Benchmark for epsilon-HfH2

### Lattice constant c
| source | value | notes |
|---|---|---|
| measured | 4.361 Å | diffraction |
| measured | 4.395 Å | diffraction |
| measured | 4.384 Å | tetragonal, 298 K |
| r2SCAN | 4.298 Å | calculated |
| PBE | 4.299 Å | calculated |
| PBEsol | 4.228 Å | calculated |

### Density
| source | value | notes |
|---|---|---|
| measured | 11.4 g/cm³ | tetragonal, 298 K |
| measured | 11.37 g/cm³ | tetragonal, 298 K |
| measured | 11.36 g/cm³ | fct |
| r2SCAN | 11.6 g/cm³ | calculated |
| PBE | 11.43 g/cm³ | calculated |
| rev-vdW-DF2 | 11.58 g/cm³ | calculated |
| PBEsol | 11.79 g/cm³ | calculated |